Simulation summary

BiRuIrTeSeS (P21) | HSE06 | theoretical band gap: 0.80 eV
LiVS2 (C2/m) | HSE06 | theoretical band gap: 1.75 eV
TiSn2O4 (P42/mbc) | r²SCAN+U | theoretical band gap: 1.37 eV [lab value: band gap 1.5 eV (powder, surface photovoltage spectroscopy)]
NaAlTe3 (Pnma) | HSE06 | theoretical band gap: 1.56 eV
Sc4Ga4Ti7GeNb4Sb4O48 (Cm) | HSE06 | theoretical band gap: 3.96 eV
InSnTaO6 (P321) | DD-r²SCANH with spin-orbit coupling | theoretical band gap: 5.34 eV
CdZnGa3As3S2 (Cm) | HSE06 | theoretical band gap: 1.49 eV
Be2ZnAs2 (P-4m2) | HSE06 | theoretical band gap: 0.00 eV
Ca4MgIr (F-43m) | r2SCAN | theoretical band gap: 0.00 eV
ZnGaAs3 (Pnn2) | HSE06 | theoretical band gap: 1.50 eV
AlAsO3 (R-3) | HSE06 | theoretical band gap: 5.24 eV
AgZn2AlSe4 (I-42m) | HSE06 | theoretical band gap: 2.21 eV